Calculated properties

HSE06+D3(BJ) gives cubic AsSe [#216] (external pressure of 4.5 GPa) a theoretical E_gap of 0.00 eV. In experiments on AsSe (amorphous) at ambient pressure, the optical gap is 2.0 eV (approximate).

PBEsol+DMFT gives FePt4Zn [P4/mmm] a maximum dynamically screened moment of a d shell in the paramagnetic state of 2.613 μB and a largest instantaneous d-electron local moment of 2.829 μB.

RPA@r²SCAN predicts that B5N4P [Imm2] has a ΔHf of -0.80 eV per atom.

DFT-PBEsol gives YVO4 [I41/amd] (+1% biaxial strain in the (100) plane) a theoretical minimum direct band gap of 2.853 eV. Experiment gives YVO4 (I41/amd) an optical gap of 3.78 eV (at an unstated temperature, by optical absorption, on a single crystal).

DFT (r2SCAN) predicts that monoclinic ordered GeS0.25Se0.5Te0.25 [#10] has a lattice parameter a of 6.921 Å, a cell length b of 4.006 Å, a lattice constant c of 6.939 Å, a volumetric mass density of 5.571 g cm⁻³, a mean nearest-neighbour distance of 2.800 Å and a lattice parameter β (conventional cell) of 109.6 degrees.

MACE-MPA-0 (machine-learned potential) predicts that Mn7S2Te5 [R3m] has a bulk modulus B of 35 GPa.

HSE06+D3 gives rhombohedral LaFCl2 [#160] (external pressure of 2 GPa) (remark: doubtful: two programs disagree under rev-vdW-DF2) a theoretical E_gap of 5.69 eV.

B1WC gives rhombohedral BaB2PbO6 [#148] a theoretical minimum direct band gap of 4.209 eV.

MACE-MPA-0 (machine-learned potential) predicts that tetragonal MnCu2SiSe4 [#121] has a lowest zone-center optical phonon frequency (negative if imaginary) of 59.29 1/cm.

hybrid DFT (HSE06) gives MnAl2GeO6 [R3] a volumetric mass density of 4.949 g cm⁻³, a mean nearest-neighbour distance of 1.884 Å, a lattice parameter a of 4.924 Å, a lattice constant c of 13.30 Å and a mean bond length between the Ge site and its 6 nearest neighbours of 1.904 Å.

DFT (r2SCAN) gives orthorhombic ordered Mg0.4Cd0.6Se0.8Te0.2 [#44] a ΔHf of -0.97 eV per atom.

HSE06+D3(BJ) predicts that triclinic C12H12N2Te2 [#2] (external pressure of 6 GPa) has a theoretical E_gap of 1.72 eV.

hybrid DFT (HSE06) gives trigonal Cd3Pb3S2Se4 [#164] an atomic volume of 25.1 Å³ per atom.

optB88-vdW predicts that trigonal ordered LiVSe1.5S0.5 [#156] has a harmonic mean of the directional hole effective masses of 1.255 m0.

DFT (r2SCAN) gives trigonal Sn2Ni2Pd7Sb [#164] (external pressure of 8 GPa) a (V − V0)/V0 of -4.180 %.

DFT (r2SCAN) predicts that hexagonal ordered TiP0.5Sb0.5 [#194] (ε_[11-20] = +2%, uniaxial) has a reflectance at 589 nm of 42.97 %, an index of refraction n for 589 nm light of 3.286, a k at 589 nm of 2.163, an index of refraction n for 193 nm light of 1.772 and a k at 193 nm of 2.330.